DFT results

CuAlSe2 (space group R-3m, No. 166) | SevenNet-l3i5 (machine-learned potential) | cell volume per atom 23 Å^3/atom; vs expt.: CuAlSe2 (I-42d): volume 21.54 Å³/atom (diffraction)
AgInS2 (space group R-3m) | DFT (PBEsol) | density 6.215 g/cm³ | average nearest-neighbour interatomic distance 2.661 Å | a-axis lattice constant 3.761 Å | lattice constant c 18.77 Å | mean Ag-site bond distance (CN = 6) 2.707 Å; vs expt.: a = 3.76, c = 19.364 Å (diffraction); AgInS2 (chalcopyrite, I-42d): density 5 g/cm³ (X-ray)
Ta2Be (space group I4/mcm) | MACE-MPA-0 (machine-learned potential) | cell volume per atom 15 Å^3/atom
NiCuIn (space group I4mm, No. 107) | revPBE | N(E) within ~0.2 eV of E_F 0.479 states/eV per atom | mean Fermi speed 6.955 10⁵ m/s
layered LiCoO2 | DFT (PBEsol) | average electron effective mass 1.53 m_0
rocksalt NaI, under 1.5 GPa | DFT (PBEsol) | cell volume per atom 30 Å^3/atom; vs expt.: NaI (Fm-3m) at ambient pressure: volume 33.90 Å³/atom (diffraction)
cristobalite-type BPO4 (space group I-4, No. 82), (110) plane strained biaxially by +1.5% | HSE06@PBE | calculated energy band gap 9.4 eV
Al2La (space group Fd-3m, No. 227), in the Mg2La lattice | DFT (PBE) | calculated energy band gap 0.0 eV